Calculated properties

AuRbTe (space group P6$_3$/mmc, no. 194) by GGA-PBEsol => volume per atom 32.9 Å3/atom; vs experimental value: volume = 32.81 Å³/atom (diffraction)
In$_2$AuAgO$_4$ (space group P2/m, no. 10) by HSE => volume per atom 14.8 Å3/atom
ZrLi$_2$Na$_2$S$_2$O$_2$ (space group C2/m, no. 12) by HSE => volume per atom 15.0 Å3/atom
AgPt$_2$B (space group R3m, no. 160) by PET-MAD-S 1.6 (machine-learned potential) => volume per atom 14.5 Å3/atom
Al$_4$Ga$_3$InN$_6$P$_2$ (space group Cm, no. 8) by r²SCAN => volume per atom 13.5 Å3/atom
PbZrCa$_2$O$_6$ (space group R3, no. 146) by SevenNet-l3i5 (machine-learned potential) => volume per atom 14.2 Å3/atom
Ca$_2$RbCl$_5$ (space group Immm, no. 71) by GGA-PBEsol => volume per atom 26.3 Å3/atom
tellurobismuthite (Bi$_2$Te$_3$) by rev-vdW-DF2 => volume per atom 34.8 Å3/atom; vs experimental value: volume = 33.95 Å³/atom (diffraction)
Al$_2$PAs (space group I-42d, no. 122) by GGA-PBEsol => volume per atom 21.6 Å3/atom
Hf3N4 (space group R-3m) by r2SCAN+D3(BJ) => volume per atom 11.9 Å3/atom; vs experimental value: Hf3N4 (I-43d): volume = 10.75 Å³/atom (diffraction)
Hf2CoNiSi2Ge2 (space group Pm) by r²SCAN => volume per atom 14.7 Å3/atom
Te$_4$BiAs$_3$Cl$_4$ (space group Cm, no. 8) by rVV10 => volume per atom 29.2 Å3/atom
TiLaO$_3$ (space group C2/m, no. 12) by GGA-PBEsol => volume per atom 14.8 Å3/atom; vs experimental value: TiLaO3 (Pm-3m): volume = 12.05 Å³/atom (diffraction)
MgTl2SiSe4 (space group I-42m) by GGA-PBEsol => volume per atom 25.6 Å3/atom
TiInTlF$_6$ (space group Cm, no. 8) by HSE => volume per atom 18.2 Å3/atom
Rh2InSn (space group I4/mmm) by GGA-PBEsol => volume per atom 16.5 Å3/atom
Fe$_2$O$_3$ (space group R-3c, no. 167) by GGA-PBEsol (remark: doubtful: the run may have ended in a false, metastable or unconverged electronic or spin state) => volume per atom 8.4 Å3/atom; vs experimental value: volume = 10.06 Å³/atom (diffraction)
NbTeSeI$_2$ (space group C2/m, no. 12) by MACE-MPA-0+D3(BJ) (machine-learned potential) => volume per atom 30.2 Å3/atom
LuLaO$_3$ (space group P6$_3$/mmc, no. 194) by GGA-PBEsol => volume per atom 15.8 Å3/atom
InScO$_3$ (space group R-3, no. 148) by GGA-PBEsol => volume per atom 13.1 Å3/atom
ZnCd$_3$SSe$_3$ (space group Amm2, no. 38) by HSE => volume per atom 26.6 Å3/atom
Ca2Ag3AuSi2S8 (space group P2) by GGA-PBEsol => volume per atom 20.7 Å3/atom
Mo$_3$Ti$_5$ (space group Pmm2, no. 25) by r2SCAN+SOC => volume per atom 16.4 Å3/atom
W2Mo4RuIr (space group Pmmm) by PET-OMat-S (machine-learned potential) => volume per atom 15.5 Å3/atom
Sc2Pd2Sn (space group P4/mbm) by MS0 => volume per atom 18.9 Å3/atom
Ra2SrPtO6 (space group Fm-3m) by r²SCAN => volume per atom 16.2 Å3/atom
MgMnBi2S4Br2 (space group C2/m) by GGA-PBEsol (remark: not the ground state) => volume per atom 22.8 Å3/atom
LuYF$_6$ (space group Fm-3m, no. 225) by r²SCAN => volume per atom 20.1 Å3/atom
Cr4Ga (space group I4/m) by GGA-PBEsol => volume per atom 11.6 Å3/atom
Hf2TaCo4Ge2Si2 (space group Imm2) by r²SCAN => volume per atom 13.7 Å3/atom
NaRaAgAs2 (space group F222) by PET-MAD-S 1.6 (machine-learned potential) => volume per atom 25.7 Å3/atom
Cd$_3$MgS$_4$ (space group P-43m, no. 215) by TM => volume per atom 24.4 Å3/atom